Computed values

Formula & Symmetry & Case & Theory & Remark & Result & lab value \\
\hline
Al4 Co1 Pt3 & R3, no. 146 & at 1.5 GPa & DFT-PBEsol & without LO-TO splitting & top zone-centre optical mode 378 1/cm & - \\
Ru1 Ti3 & P4/mmm, no. 123 & - & DFT-PBEsol & - & E$_{f}$ -0.4 eV/atom & - \\
Br1 Ca2 P1 & R$\bar{3}$m, no. 166 & - & PET-OMAD-S (machine-learned potential) & - & atomic volume 26 Å³ per atom & - \\
scheelite-type BaWO4 & I41/a & - & DFT-r2SCAN & - & average ε$_{∞}$ 3.267; static refractive index n(0) averaged over directions 1.808; birefringence (n$_{e}$ − n$_{o}$) -0.001 & refractive index 1.84 \\
La2 Mg1 O6 Sn1 & R$\bar{3}$, no. 148 & - & B3LYP & - & atomic volume 13 Å³ per atom & - \\
LuMoO4I & C2/m & - & DFT-HSE06 & - & lowest optical phonon frequency at Γ (imaginary shown as negative) 29.94 1/cm & - \\
Al1 Cd1 Sb1 Te1 & R3m, no. 160 & on the lattice of ZnAlSbTe & TASK & - & calculated E$_{g}$^dir 2.764 eV & - \\
PtNiSi & P4/nmm & - & DFT-PBEsol & - & atomic volume 13 Å³ per atom & - \\